Computed values

tetragonal BaPbO<sub>3</sub> in I4/mcm, no. 140 by DFT (PBEsol) => cell volume per atom 16 Å^3/atom; vs lab value: BaPbO3 (C2/m): volume = 15.47 Å³/atom (diffraction)
In2AlGaSe4 in C2 by DFT (PBEsol) (remark: doubtful: the cell and its end members may not have kept one structure) => mixing enthalpy with respect to C2/c InGaSe<sub>2</sub> and C2/c InAlSe<sub>2</sub> 1.574 meV atom⁻¹
Ga<sub>2</sub>PbBr<sub>6</sub> in R3, no. 146, -1.5% equibiaxial strain in (0001) by HSE06+D3 => cell parameter a 6.892 Å, cell length c 22.84 Å, ρ 4.380 g cm⁻³, mean distance to the closest neighbouring atom 2.469 Å, shortest Pb nearest-neighbour distance 3.074 Å, largest Pb–ligand distance in the first coordination shell 3.077 Å
BaCoIrCu in Cm by HSE06 hybrid DFT (remark: doubtful) => mixing enthalpy with respect to R3m BaIr<sub>2</sub>Cu and R3m BaCo<sub>2</sub>Cu -83.46 meV atom⁻¹
hcp Ag by BEEF-vdW => ρ<sub>0λ</sub> within the basal plane 8.741 10⁻¹⁶ Ω m², ρλ product along [001] 9.078 10⁻¹⁶ Ω m²
Mo<sub>2</sub>Ru<sub>3</sub> in I4/mmm, no. 139, in the unit cell of V<sub>2</sub>Ru<sub>3</sub> by HSE06 hybrid DFT => theoretical electronic band gap 0.0 eV
MgCdPb2As4 in I-4 by SevenNet-l3i5 (machine-learned potential) => formation energy from the elements -0.1 eV atom⁻¹
IrCu<sub>2</sub>Al<sub>4</sub> in Cmmm, no. 65 by HSE12s+SOC => N(E) within ~0.2 eV of E<sub>F</sub> 0.207 states/eV per atom
Cu<sub>2</sub>GeS<sub>3</sub> in Imm2, no. 44, -2.25% [010] uniaxial strain, lateral dimensions fixed by HSE06 hybrid DFT => softest optical mode frequency at q = 0 (negative if unstable) 67.62 1/cm
Ba<sub>2</sub>SH<sub>2</sub> in P-3m1, no. 164, P = 3 GPa by r2SCAN meta-GGA => softest optical mode frequency at q = 0 (negative if unstable) 77.67 1/cm, average high-frequency dielectric constant 4.025, mean long-wavelength refractive index 2.006, n<sub>e</sub> − n<sub>o</sub> 0.008
MgTlO6Br in P312, on the lattice of MgTlO6I by WC => N(E) within ~0.2 eV of E<sub>F</sub> 0.517 states/eV per atom
B<sub>6</sub>Sb<sub>5</sub>P in P31m, no. 157 by HSE06 hybrid DFT => theoretical E<sub>g</sub> (direct) 1.669 eV